Simulation summary

Calculations on a neutral In vacancy (site 2 of 7) in In7GaTe2Se6 [Pm] (32-atom cell, from the pure elements) with HSE06+D3(BJ) (remark: doubtful: it includes the strain energy of another functional's geometry) yield a formation enthalpy of 2.8 eV. Calculations on a Ta-on-Hf substitution (Ta_{Hf}) in Mg2Hf2Pt3 [R-3m] (on 1 of 8 sublattice sites) with DFT-PBEsol yield a substitutional energy of 1.5 eV. Calculations on neutral interstitial H (H_{i}) in BaSrFeO4 [Cmcm] (28-atom host supercell, chemical potentials taken from the elemental phases) with DFT-HSE06 (remark: doubtful: it includes the strain energy of another functional's geometry) yield a formation enthalpy of -1.7 eV. Calculations on a freestanding sheet of La2GeI2 [R-3m] (number of layers: 1) with r²SCAN+D3(BJ)-ATM yield a cleaving energy of 0.2 J/m^2. With LDA+U, we obtain for Y2Pd6In [P-3m1] a DOS within ~0.4 eV of EF of 0.382 states/eV per atom. Calculations on In substituting for Y in Y2BiO2 [I4/mmm] (1 in 10) with PET-OMat-S (machine-learned potential) yield a substitutional energy of 4.8 eV. With DFT-PBEsol, we obtain for a La-on-Sc substitution (La_{Sc}) in ScAgZn2 [Fm-3m] (on 1 of 8 sublattice sites) a substitutional energy of 0.8 eV. Calculations on a Cl-on-S substitution (Cl_{S}) (site 1 of 3) in Cs2Ag2ZrS3Se [P1] (on 1 of 12 sublattice sites) with B1WC yield a calculated largest energy gap near the Fermi level of 1.671 eV, a calculated HOMO-LUMO energy gap ΔEHL of 1.029 eV, a total magnetization of the cell of 1 μB and a max. atomic spin moment ms of 0.257 μB. Calculations on MgZn3S3Se(11-20) surface [P3m1] (d_slab = 7.8 Å) with DFT-r2SCAN yield an IP of 6.3 eV. Calculations on MnAu2Ga(110) surface [Fm-3m] (d_slab = 6.7 Å) with DFT-r2SCAN yield a DOS within ~0.2 eV of EF of 0.385 states/eV per atom, an electron spin polarization in an energy window around EF of -1.69 % and a max. atomic spin moment ms of 4.457 μB. With DFT-r2SCAN, we obtain for ZrPbO4(100) surface [I41md] (d_slab = 10.4 Å) a calculated minimum direct energy gap of 0.853 eV. With DFT-r2SCAN, we obtain for a (100) film of Ti2Pt2In (about 7 Å thick (on the ordered crystal's own axes), with Cu for the outermost Pt) a net magnetic moment μ of 0.2 Bohr magnetons per atom. Calculations on BaInGa2Ge(100) surface [C2] (d_slab = 4.8 Å) with AM05 yield a calculated energy gap of 0.0 eV. Calculations on a neutral Hf-on-Zr antisite in Hf2ZrN4 [Cmcm] (42-atom cell) with DFT-r2SCAN yield a mean outward relaxation of the nearest neighbours around the defect of -0.015 angstrom and a maximum change in position of a host atom of 0.022 angstrom. Calculations on a Ni-on-Co substitution (Ni_{Co}) (site 1 of 2) in Mn2IrCo2PtAl2 [P-4m2] (on 1 of 8 sublattice sites) with DFT-r2SCAN yield a substitutional energy of -0.3 eV. Calculations on neutral interstitial Cd (Cd_{i}) in H8CdCuO4Cl4 [P-1] (36-atom host supercell, chemical potentials taken from the elemental phases) with vdW-DF-cx (remark: doubtful: it includes the strain energy of another functional's geometry) yield a formation enthalpy of -1.5 eV. Calculations on an As-on-P substitution (As_{P}) in GaPO2S2 [P1] (on 1 of 6 sublattice sites) with DFT-HSE06 yield a lattice parameter a of 5.177 angstrom, a cell length b of 5.423 angstrom, a unit-cell edge length c of 5.475 angstrom, a mean dopant–neighbour distance over the 2 closest atoms of 1.694 angstrom and a change in average atomic volume of 1.101 %. With DFT-HSE06, we obtain for a Ti-on-Y substitution (Ti_{Y}) in Y2HfP3 [P-3m1] (on 1 of 8 sublattice sites) a DOS within ~0.4 eV of EF of 0.257 states/eV per atom. With MACE-MPA-0 (machine-learned potential), we obtain for FePTe [P21/c] a cell volume per atom of 16 Å³/atom. With DFT-r2SCAN, we obtain for NaAlSi [P4/nmm] a lattice parameter a of 4.108 angstrom and a unit-cell edge length c of 7.305 angstrom. In the lab, NaAlSi (P4/nmm) shows a = 4.125, c = 7.368 Å (tetragonal anti-PbFCl type, single crystal, single-crystal X-ray diffraction). Calculations on CaMg5Y4(101) surface [P4/mmm] (d_slab = 11.1 Å) with DFT-HSE06 yield a work function Φ of 3.1 eV. Calculations on WMoS2Se2 [P2/m] with HISS+SOC yield a calculated energy gap of 1.4 eV. As measured, WMoS2Se2 (alloy, P63/mmc) has an optical gap of 1.74 eV (nanostructure, UV-Vis absorbance). With DFT-PBEsol, we obtain for Zr substituting for Li (site 2 of 2) in hexagonal LiO [P63/mmc] (1 in 16) a total magnetization of the cell of 2.999 μB and a max. atomic spin moment ms of 0.326 μB. Calculations on Nb2AuC(11-20) surface [R3m] (d_slab = 4.7 Å) with DFT-PBEsol yield a work function Φ of 4.1 eV.